Simulation summary

NiPdTe [Pnma, no. 62] by r2SCAN → volume 16.6 Å³ per atom
IrPS [P213] by r2SCAN → volume 15.2 Å³ per atom
ZnBeO2 [I-42d, no. 122] by r2SCAN → volume 9.0 Å³ per atom
In2TeSe2 [C2/m, no. 12] by r2SCAN+rVV10 → volume 29.2 Å³ per atom
magnesium metaborate [C2/c, no. 15] by r2SCAN → volume 7.8 Å³ per atom
CsLaNb2O7 [P4/mmm, no. 123] by r2SCAN → volume 15.7 Å³ per atom [experiment: volume 15.49 Å³/atom (296 K, diffraction)]
BaV2F12 [C2] by r2SCAN+rVV10 → volume 14.0 Å³ per atom
SrSbSe2F [P4/nmm] by r2SCAN+rVV10 → volume 23.9 Å³ per atom
WP2O7 [Pa-3, no. 205] by r2SCAN+U → volume 14.2 Å³ per atom [experiment: volume 12.56 Å³/atom (diffraction)]
La3SiN4F [Pnma, no. 62] by r2SCAN → volume 14.7 Å³ per atom
TlSmTe2 [R-3m, no. 166] by r2SCAN+rVV10 → volume 35.1 Å³ per atom
CuBO2 [I-42d] by r2SCAN → volume 8.0 Å³ per atom
Ag3AsSe4 [Pmn21, no. 31] by r2SCAN+rVV10 → volume 24.6 Å³ per atom
Ba5P2O2 [Ima2, no. 46] by r2SCAN+rVV10 → volume 30.7 Å³ per atom
Bi3NbO7 [C2221, no. 20] by r2SCAN → volume 14.9 Å³ per atom
monoclinic 6H-perovskite Ba3CaIr2O9 by r2SCAN → volume 14.6 Å³ per atom